Tl2BaO2 in R-3m / r²SCAN+rVV10 / electron mass (in the ab plane): 0.35 m_e / electron mass (along c): 0.21 m_e
Co3PdAl4 in P4/mmm / r2SCAN meta-GGA / mean Bader charge (Co): -2.04 e / mean Bader charge (Pd): -1.65 e / mean Bader charge (Al): 1.94 e
MgPdCu4 in F-43m / r2SCAN meta-GGA / absorption of a small sphere in water (400 to 700 nm): 18 μm²/μm³ / absorption of a small sphere in water (700 to 1350 nm): 4.4 μm²/μm³
Y4B3C4 in P-1 / r2SCAN meta-GGA / bulk modulus: 103 GPa
PtCu5Au6 in Immm / r2SCAN meta-GGA / states at the Fermi level per eV per atom of its element (Pt 5d): 0.31 / states at the Fermi level per eV per atom of its element (Cu 3d): 0.10 / states at the Fermi level per eV per atom of its element (Au 5d): 0.095
Y2Pt4Zn3Ga in P-4m2 / r2SCAN meta-GGA / colour CIELAB (L*): 81 / colour CIELAB (a*): -1 / colour CIELAB (b*): 14 / colour CIELAB (C*): 14
C4H8N4 in P2_1/c / r²SCAN+rVV10 / volume: 8.3 Å³/atom; vs experiment: volume = 9.03 Å³/atom (293 K, diffraction)
hexagonal lithium zinc antimonide / r2SCAN meta-GGA / mean Bader basin volume (Li): 4.0 Å³ / mean Bader basin volume (Zn): 18.6 Å³ / mean Bader basin volume (Sb): 38.0 Å³